First-principles data

| compound | symmetry | theory | volume [Å³ per atom] | lab value |
|---|---|---|---|---|
| perovskite lutetium chromite | - | r²SCAN | 10.6 | - |
| Mn3SiC | Cmcm | r²SCAN | 10.9 | - |
| V6BeSi | Pm-3 | PBE | 12.7 | - |
| iron(II) phosphite (FeHPO3) | P21 | r²SCAN+U | 13.4 | - |
| Fe3CrO6 | R32 | r²SCAN+U | 10.1 | - |
| Ag2MnO2 | R-3m | r²SCAN+rVV10 | 13.0 | - |
| ArCsZnCl3 | P-1 | r²SCAN | 32.3 | - |
| CuAu7 | Im-3m | r²SCAN | 17.0 | - |
| Pd4BiSb12 | Im-3 | r²SCAN | 25.5 | - |
| Cs3NbO2(O2)2 | P2 | r²SCAN | 22.3 | - |
| Cr2TaWO8 | Cmmm | r²SCAN | 10.7 | - |
| Mn4Sc3N8 | R-3m | r²SCAN | 9.9 | - |
| Cs2GeI6 | Fm-3m | r²SCAN | 43.8 | - |
| NaLiPtBi | F-43m | r²SCAN | 19.1 | - |
| RbRuIO6 | Imma | r²SCAN | 14.4 | - |
| Sc4Rh7Si6 | I4/mmm | r²SCAN | 15.8 | - |
| V3TeBr4Cl3 | P1 | r²SCAN+U+rVV10 | 25.9 | - |
| zircon gadolinium vanadate | - | PBE | 14.1 | volume 13.86 Å³/atom (293 K, diffraction) |
| Bi4CuCoO8 | P4cc | r²SCAN+U | 15.3 | - |
| RbAg2VS4 | Ama2 | r²SCAN+rVV10 | 25.4 | - |
| Cs2TeS3 | Cc | HSEsol | 38.6 | - |
| BaHf(PO4)2 | P-3m1 | r²SCAN | 15.0 | - |
| Hf2Ir5Cu | P4/mmm | PBE | 15.4 | - |
| BaLaCoO4 | I4mm | r²SCAN+U | 14.1 | - |
| La4ZrSnSb4 | I4/m | r²SCAN | 32.9 | - |
| molybdenum trioxide (MoO3) | Cmcm | r²SCAN+U | 13.9 | MoO3 (Pnma): volume 12.69 Å³/atom (diffraction) |
| LiV3O2N2 | P63/mmc | r²SCAN | 8.3 | - |
| Na2Mg(SO3)2·2H2O | P-1 | HSE06+D3 | 11.0 | - |
| Nb2O2F3 | C2/c | PBE | 13.3 | volume 12.79 Å³/atom (296 K, diffraction) |
| copper hydroxyfluoride (Cu(OH)F) | Pc | r²SCAN+rVV10 | 8.8 | Cu(OH)F (P21/c): volume 9.87 Å³/atom (diffraction) |
| W8AlGe | R-3m | PBE | 15.8 | - |
| indium(I) tetrafluoroborate (InBF4) | I41/a | PBE | 16.5 | InBF4 (Pnma): volume 16.09 Å³/atom (diffraction) |